DFT-r2SCAN predicts that orthorhombic CuAgSrBaO₄ (Pmmm) has a cell volume per atom of 15 Å³/atom. DFT-r2SCAN gives a neutral Te-site vacancy (site 3 of 4) in monoclinic Ba₂GeTe₅ (Cm) (32-atom host supercell, chemical potentials taken from the elemental phases) (remark: doubtful: it includes the strain energy of another functional's geometry) an energy of formation of 0.1 eV. rev-vdW-DF2 predicts that monoclinic VRbOI₄ (C2/m) has a N(E) within ~0.4 eV of E_F of 0.479 states/eV per atom, a spin polarisation of the electronic states near the Fermi level of 37.82 % and a largest local magnetic moment (spin contribution) of 0.787 Bohr magnetons. DFT-r2SCAN predicts that a Mo substitutional on Sn in tetragonal TiSn₂O₄ (P4₂/mbc) (sublattice concentration 1/8) has a calculated maximum gap around the Fermi energy of 0.671 eV and a calculated HOMO-LUMO energy gap ΔE_HL of 0.000 eV. In experiments on TiSn2O4 (P42/mbc), the optical gap is 1.5 eV (roughly, the onset of the photovoltage, at an unstated temperature, by surface photovoltage spectroscopy, on a powder). HISS gives a (010)-oriented surface of monoclinic Sn₄Au₄Cu₃Ag (C2/m) (t_film = 6.5 Å) (remark: doubtful: the k-mesh, or the interpolation on it, may be too coarse) a N(E) within ~0.2 eV of E_F of 0.238 states/eV per atom. HISS gives a (010)-oriented surface of rhombohedral ordered CdSe₀.₆Te₀.₄ (R3m) (t_film = 8.8 Å) a VBM depth below vacuum of 6.3 eV. DFT (LDA) predicts that the (100) surface of Cu2InSn (Pmmn) (8.2 Å film) (remark: doubtful: it includes the strain energy of another functional's geometry) has a surface energy of 1.3 J m⁻². DFT (LDA) predicts that hexagonal AlHf₂B₆ (P6/mmm) has a calculated band gap E_g of 0.0 eV.